Simulation summary

* Ag₂B₂SSe₃ (space group C2), Te_{Se} (site 1 of 2), 1 in 12: RS-DDH computed largest energy gap near the Fermi level 2.350 eV, computed ε(lowest unoccupied) − ε(highest occupied) 2.350 eV
* Zn₃Pt₄Sc₂ (space group C2/m): r²SCAN Pt–neighbour distance averaged over the 12 closest atoms 2.812 Å
* AlGa₂N₃ (space group P31m): DD-r2SCANH computed largest energy gap near the Fermi level 4.600 eV, computed ε(lowest unoccupied) − ε(highest occupied) 4.600 eV [lab value: AlGa2N3 (alloy, P63mc): band gap 4.09 eV (film, photoluminescence peak)]
* SiO₂ (space group I-42d), Bi_{Si}, 1 in 16: rev-vdW-DF2 M_tot per cell 1 μB, maximum atom-resolved spin moment 0.159 μB
* AlTl₂NaF₆ (space group Fm-3m): r2SCAN+rVV10 computed direct band gap 4.825 eV
* TiGaCr₃Se₈ (space group R3m): PBEsol+DMFT highest long-lived on-site d-electron moment in the paramagnetic (PM) phase 3.188 μB, maximum instantaneous local moment of a d shell 3.407 μB
* Mo₄W₂C₅Si (space group P3m1), substitutional vanadium on the W site (6-fold site), 25% V: r2SCAN+SOC N(E) within ~0.4 eV of EF 0.373 states/eV per atom
* SnZnSc₂N₄ (space group Pm), neutral Sn_{Sc} (site 2 of 2), 32-atom cell, from the pure elements: HSE (remark: doubtful: it includes the strain energy of another functional's geometry) energy of formation 5.05 eV